Computed values

Li6CoMnN4 (I222, orthorhombic), ε_biax = +0.75% in the (001) plane
functional: DFT-PBEsol
remark: doubtful
volume per atom: 9 Å3/atom

CsCdCl3 (R3m, rhombohedral), fixed CsGeCl3 cell
functional: DFT-PBEsol
bulk elastic modulus: 29 GPa

ScGe2SbS5 (P3m1, trigonal)
functional: DFT (LDA)
volume per atom: 20 Å3/atom

BaMg2Sb2 (P-3m1, trigonal)
functional: DFT-PBE
ρ_calc: 4.316 g/cc
mean nearest-neighbour (NN) spacing: 3.046 Å
a: 4.819 Å
cell parameter along the c axis: 8.215 Å
average Ba-site bond length (6 nearest neighbors): 3.549 Å
observed: density = 4.47 g/cm³ (Al2CaSi2 type, X-ray density), a = 4.77, c = 8.1 Å (diffraction)

GeSn2N4 (I-42d, tetragonal), at 16 GPa
functional: DFT-PBE
volume change: -14.25 %

hexagonal close-packed Ru, at 8 GPa
functional: PET-MAD-S 1.6 (machine-learned potential)
lowest ω_opt(Γ) (< 0 if imaginary): 196.8 1/cm

marcasite FeS2, ε_biax = -1% in the (001) plane
functional: DFT (LDA)
computed minimum direct band gap: 1.319 eV

γ-Si3N4 (Fd-3m, cubic), ε_biax = -1.5% in the (001) plane
functional: DFT-r2SCAN
electron effective mass: 0.38 m₀
observed: Si3N4 (amorphous): electron mass = 0.5 m_e (film, approximate value)

CuO, two-dimensional (2D) nanosheet, +2.4% in-plane uniaxial strain perpendicular to the shortest lattice vector
functional: DFT (LDA)
density of states within about 0.2 eV of the Fermi energy: 0.456 states/eV per atom
uniaxial stress (tension positive): 1.968 N/m

ordered Ta0.5Nb0.5N (Imm2, orthorhombic)
functional: SevenNet-0+D3(BJ) (machine-learned potential)
remark: without LO-TO splitting
highest Γ-point phonon frequency: 563 1/cm

CoCu2 (I4/mmm, tetragonal)
functional: DFT-PBEsol
volume per atom: 11 Å3/atom

RhNiAl2 (P4/mmm, tetragonal), ε_biax = -3.6% in the (001) plane
functional: DFT-r2SCAN
volume per atom: 12 Å3/atom

Ba2ZrTiO6 (P4/mmm), -2.25% biaxial strain in the (001) plane
functional: optB88-vdW
remark: doubtful
hole eff. mass (directional harmonic avg.): 1.250 m₀

Ti2SiGeO8 (Imm2), -1% biaxial strain in the (001) plane
functional: DFT-r2SCAN
volume per atom: 9 Å3/atom

GeTiO4 (Cmmm)
functional: DFT-PBE
remark: without LO-TO splitting
highest Γ-point phonon frequency: 772 1/cm

demicheleite-(Br) (BiSBr) (Pnma, orthorhombic), +0.75% [010] uniaxial strain
functional: DFT (LDA)
hole eff. mass (directional harmonic avg.): 0.608 m₀
energy difference ΔE with respect to the unstrained lattice: 0.218 meV atom⁻¹
axial stress under uniaxial loading (tensile positive): 0.358 GPa

In2ScAlO6 (P4/mmm, tetragonal)
functional: MACE-MPA-0 (machine-learned potential)
remark: without LO-TO splitting
highest Γ-point phonon frequency: 757 1/cm

CsVI3 (P63/mmc, hexagonal), AFM stacking of FM (10-10) layers
functional: DFT-r2SCAN
volume per atom: 41 Å3/atom
observed: CsVI3 (P63/mmc): volume = 38.72 Å³/atom (diffraction)

ordered Si0.5Sn0.5 (P63/mmc, hexagonal)
functional: PET-OMat-S (machine-learned potential)
volume per atom: 23 Å3/atom

LiMg6InO8 (P4/mmm, tetragonal), ε_biax = +0.75% in the (110) plane
functional: MACE-MPA-0 (machine-learned potential)
energy difference ΔE with respect to the unstrained lattice: 1.145 meV atom⁻¹
average in-plane normal stress (+ tensile, − compressive): 2.392 GPa

CaCN2 (R-3m, rhombohedral), -2.4% [11-20] uniaxial strain
functional: SCAN
computed minimum direct band gap: 4.726 eV

MgO (Fm-3m), -1.2% biaxial strain in the (001) plane
functional: DFT-PBE
εs: 10
observed: unstrained MgO (Fm-3m): static permittivity = 9.7 (298 K)

cubic KNbO3, +2.25% (001) biaxial strain, out-of-plane dimension fixed
functional: HSE06@PBE
remark: doubtful: a single step from semilocal orbitals may not be sound here
computed energy gap: 3.3 eV

In3AsSb2 (Imm2)
functional: PET-OMAD-S (machine-learned potential)
volume per atom: 32 Å3/atom

LuAlO3 (C2/m, monoclinic)
functional: MACE-MPA-0 (machine-learned potential)
volume per atom: 11 Å3/atom

gamma-TiH (P42/mmc, tetragonal), ε_biax = -1.2% in the (001) plane
functional: WC
remark: without LO-TO splitting
highest Γ-point phonon frequency: 1487 1/cm

HfZrMo4N6 (C2/m), on the lattice of HfZrTi4N6
functional: DFT-PBEsol
mean nearest-neighbour (NN) spacing: 2.094 Å
average Mo-site bond length (6 nearest neighbors): 2.164 Å

Au3Ag3Sn2 (Pm, monoclinic)
functional: PET-OMat-S (machine-learned potential)
remark: without LO-TO splitting
highest Γ-point phonon frequency: 136 1/cm

Sr2PtSO6 (C2/m)
functional: DFT-PBEsol
computed minimum direct band gap: 2.112 eV

PdPt (R-3m, rhombohedral)
functional: r²SCAN+rVV10
density of states within about 0.2 eV of the Fermi energy: 1.653 states/eV per atom
average electron speed at the Fermi level: 3.758 10⁵ m/s

CdVO3 (P4mm, tetragonal), fixed PbVO3 cell
functional: DFT-PBEsol
mean nearest-neighbour (NN) spacing: 1.904 Å
average Cd-site bond length (4 nearest neighbors): 2.305 Å

BiLiOS (P4/nmm, tetragonal)
functional: vdW-DF-cx
lowest ω_opt(Γ) (< 0 if imaginary): 70.90 1/cm